First-principles data

BaZn2As2 (space group P-3m1), +2% biaxial strain in the (0001) plane, other dimensions held / HSE06 / computed E<sub>gap</sub> 0.44 eV; vs experimental value: unstrained BaZn2As2 (tetragonal ThCr2Si2-type (beta), I4/mmm): band gap 0.23 eV (ceramic, four-probe dc conductivity)
C<sub>28</sub>H<sub>20</sub>N<sub>2</sub>O<sub>2</sub>S<sub>2</sub> (space group No. 14) / rVV10 / computed E<sub>gap</sub> 1.13 eV
Ni<sub>3</sub>Sn (space group No. 194), uniaxial ε_[11-20] = +3%, ε<sub>⊥</sub> = 0 / r2SCAN / near-Fermi-level density of states (DOS, window half-width ≈ 0.2 eV) 0.620 states/eV per atom / strain energy 9.107 meV atom⁻¹ / uniaxial stress (tension positive) 7.607 GPa
AgFeRh4Al2 (space group P4/mmm) / MACE-MPA-0 (machine-learned potential) / lowest zone-centre optic mode frequency (negative when imaginary) 100.8 1/cm
SiGe (space group No. 115) / HSE06 / computed E<sub>g</sub> (direct) 1.102 eV
α-Si3N4 (space group P31c), +1.8% shear strain between [0001] and [11-20] / DD-r2SCANH / computed E<sub>gap</sub> 7.16 eV; vs experimental value: unstrained Si3N4 (P31c): optical gap 5.6 eV (powder, diffuse reflectance edge)
2H-gallium(III) phosphide, external pressure of 2 GPa / SCAN+rVV10 / hole effective mass m<sub>h</sub>* harmonically averaged over directions 0.282 mₑ; vs experimental value: GaP (F-43m) at ambient pressure: hole mass 0.5 m_e (298 K)
Ge<sub>2</sub>BiSbTe<sub>5</sub> (space group No. 1) / HSE06 / computed E<sub>g</sub> (direct) 0.468 eV